{"formula": "Cu2OF2", "sg": "Fddd", "xc": "r²SCAN+rVV10", "cell volume per atom [Å3/atom]": 14.0}
{"formula": "ilmenite CdSnO3", "sg": "R-3", "xc": "r2SCAN", "cell volume per atom [Å3/atom]": 13.0}
{"formula": "TaCo3Ru4", "sg": "Im-3m", "xc": "r2SCAN", "cell volume per atom [Å3/atom]": 13.7}
{"formula": "Ba3Sn3Bi4", "sg": "Pm", "xc": "r2SCAN", "cell volume per atom [Å3/atom]": 38.5}
{"formula": "LiCo3C", "sg": "Pm-3m", "xc": "PBEsol", "cell volume per atom [Å3/atom]": 9.9}
{"formula": "Ca3CSe", "sg": "Pnma", "xc": "r2SCAN", "cell volume per atom [Å3/atom]": 23.8}
{"formula": "PoTeSe", "sg": "Cmc21", "xc": "rev-vdW-DF2", "cell volume per atom [Å3/atom]": 36.1}
{"formula": "Ga2SiO3", "sg": "P1", "xc": "r2SCAN", "cell volume per atom [Å3/atom]": 14.5}
{"formula": "Ni3PtO5", "sg": "Pm", "xc": "r²SCAN+U", "cell volume per atom [Å3/atom]": 9.8}
{"formula": "MnS2", "sg": "Pa-3", "xc": "LDA", "cell volume per atom [Å3/atom]": 13.1}
{"formula": "Ca2NbMoO6", "sg": "P21/c", "xc": "HSE06", "cell volume per atom [Å3/atom]": 12.1}
{"formula": "Si3As2Se3", "sg": "Cmc21", "xc": "r²SCAN+rVV10", "cell volume per atom [Å3/atom]": 23.5}
{"formula": "KOsBeH7", "sg": "C2", "xc": "r2SCAN", "cell volume per atom [Å3/atom]": 9.7}
{"formula": "HgNi3XeO8", "sg": "R-3m", "xc": "r²SCAN+U", "cell volume per atom [Å3/atom]": 14.3}
{"formula": "Sr2Nb2O5", "sg": "Cmcm", "xc": "r2SCAN", "cell volume per atom [Å3/atom]": 14.2}
{"formula": "Ta3Ir3Bi2", "sg": "P-1", "xc": "r²SCAN+rVV10", "cell volume per atom [Å3/atom]": 20.6}
{"formula": "LiCrBO3(OH)", "sg": "Cc", "xc": "r²SCAN+U", "cell volume per atom [Å3/atom]": 7.5}
{"formula": "ThPH", "sg": "P63/mmc", "xc": "LDA", "cell volume per atom [Å3/atom]": 16.6}
{"formula": "Na2HfS3", "sg": "C2/m", "xc": "r2SCAN", "cell volume per atom [Å3/atom]": 20.7}
{"formula": "Cu5FeRh6O13", "sg": "P-6m2", "xc": "r²SCAN+U", "cell volume per atom [Å3/atom]": 11.7}
{"formula": "Fe2AlSn", "sg": "P-3m1", "xc": "r2SCAN", "cell volume per atom [Å3/atom]": 16.2}
{"formula": "TlBa2Hf2TaO9", "sg": "P-3m1", "xc": "r2SCAN", "cell volume per atom [Å3/atom]": 14.2}
{"formula": "Cm2ZrO5", "sg": "C2/c", "xc": "r2SCAN", "cell volume per atom [Å3/atom]": 14.5}
{"formula": "Mg3NF3", "sg": "Pm-3m", "xc": "r2SCAN", "cell volume per atom [Å3/atom]": 10.6, "observed": "volume 10.71 Å³/atom (diffraction)"}
{"formula": "CaAg2HfO4", "sg": "P2/c", "xc": "r2SCAN", "cell volume per atom [Å3/atom]": 15.3}
{"formula": "LiZn3Sb5", "sg": "P-43m", "xc": "r²SCAN+D4", "cell volume per atom [Å3/atom]": 27.3}
{"formula": "Li2Ti2VN5", "sg": "P-1", "xc": "r2SCAN", "cell volume per atom [Å3/atom]": 9.1}
{"formula": "TiTaFe4Sn2", "sg": "P4/mmm", "xc": "r2SCAN", "cell volume per atom [Å3/atom]": 14.5}
{"formula": "BaPbCr2O5", "sg": "P1", "xc": "r²SCAN+U", "cell volume per atom [Å3/atom]": 15.0}
{"formula": "PNF2", "sg": "Cmc21", "xc": "r²SCAN+rVV10", "cell volume per atom [Å3/atom]": 13.2, "observed": "volume 14.20 Å³/atom (diffraction)"}
{"formula": "HfRuPo", "sg": "F-43m", "xc": "r2SCAN", "cell volume per atom [Å3/atom]": 21.8}
{"formula": "La3Rh2Pt", "sg": "P21/m", "case": "spin-unpolarized", "xc": "r2SCAN", "cell volume per atom [Å3/atom]": 25.0}